According to hybrid DFT (HSE06), tetragonal ZnAu2Cl4 (space group I-4) has a calculated energy gap of 2.20 eV. At the r2SCAN+D3(BJ) level, monoclinic PtZrSSe3 (space group Pm) shows a calculated energy gap of 0.44 eV. At the hybrid DFT (HSE06) level, cubic Ru2Ti (space group Fd-3m) shows a calculated energy gap of 0.00 eV. At the HSE03 level, Ti3Pt (space group Pm-3n) shows a calculated energy gap of 0.00 eV. As measured, it has a band gap of 0 eV (a metal, no gap). According to r2SCAN0, orthorhombic InLaO3 (-0.75% uniaxial strain parallel to [100]) has a calculated energy gap of 5.64 eV. According to HSE03, rhombohedral MoTiC2 (space group R3m) has a calculated energy gap of 0.00 eV. At the HISS level, orthorhombic CuYBaS3 (space group Cmcm) shows a calculated energy gap of 2.55 eV. According to DFT (r2SCAN), tetragonal Zr2SrKO6 (space group P4/mmm) has a calculated energy gap of 0.00 eV. According to DFT (r2SCAN), monoclinic Ag4KCsRb2Te4 (space group C2/m) has a calculated energy gap of 0.91 eV. At the hybrid DFT (HSE06) level, tetragonal CdHgC4N4S4 (space group I-4) (+1.5% uniaxial strain parallel to [100]) shows a calculated energy gap of 3.58 eV. Measurements on unstrained CdHgC4N4S4 (I-4) find a band gap of 3.27 eV. According to mBJ, triclinic AlInLi2SeS3 (space group P1) ((001) plane strained biaxially by +0.8%) has a calculated energy gap of 3.79 eV. According to MGGAC, tetragonal Ge2SeTe (space group I-42d) has a calculated energy gap of 0.00 eV.